Calculated properties

With r2SCAN, we obtain for monoclinic Cs2MoO2S2 (C2/c, monoclinic) an atomic volume of 29.1 Å³ per atom.
Calculations on rhombohedral SiBiSe3 (R-3, rhombohedral) with r2SCAN+D3(BJ) yield an atomic volume of 27.3 Å³ per atom.
With r2SCAN+SOC, we obtain for monoclinic LuScIn4S8 (C2/m, monoclinic) (-2% biaxial strain parallel to (010)) an atomic volume of 23.5 Å³ per atom.
Calculations on hexagonal Ti4AgSiN2 (P-6m2, hexagonal) with PBEsol yield an atomic volume of 12.6 Å³ per atom.
Calculations on tetragonal Ti2MoNi (P4/mmm, tetragonal) with OFR2 yield an atomic volume of 14.4 Å³ per atom.
Calculations on tetragonal MgZrZn (P4/nmm, tetragonal) with r2SCAN+SOC yield an atomic volume of 19.5 Å³ per atom.
With Stillinger-Weber (force field), we obtain for tetragonal ordered Cd0.5Hg0.5S (P-4m2, tetragonal) (P = 2 GPa) an atomic volume of 24.3 Å³ per atom.
Calculations on MgTiCuZn (F-43m) (at 15 GPa) with OFR2 yield an atomic volume of 13.2 Å³ per atom.
With HSEsol, we obtain for Sc2ZnAl (P4/mmm) an atomic volume of 18.5 Å³ per atom.
Calculations on rhombohedral GaAl3As3Sb (R3m, rhombohedral) with r2SCAN yield an atomic volume of 24.4 Å³ per atom.
Calculations on GaBr2I (P-1) (at 6 GPa) with r2SCAN+rVV10 yield an atomic volume of 27.0 Å³ per atom.
When YGa2 (P6/mmm) is measured, the volume is 21.10 Å³/atom (diffraction). With BLYP, we obtain for hexagonal YGa2 (P6/mmm, hexagonal) an atomic volume of 22.2 Å³ per atom.
Calculations on Li4RaSb2 (R-3m) with PET-MAD-S 1.6 (machine-learned potential) yield an atomic volume of 25.9 Å³ per atom.
Calculations on monoclinic Sr2Sn3O8 (C2/m, monoclinic) with HSE06 yield an atomic volume of 14.9 Å³ per atom.
With TPSS, we obtain for orthorhombic CdSnSTe (Pmm2, orthorhombic) an atomic volume of 28.4 Å³ per atom.
With BEEF-vdW, we obtain for YScCu2Ge2 (P3m1) an atomic volume of 18.0 Å³ per atom.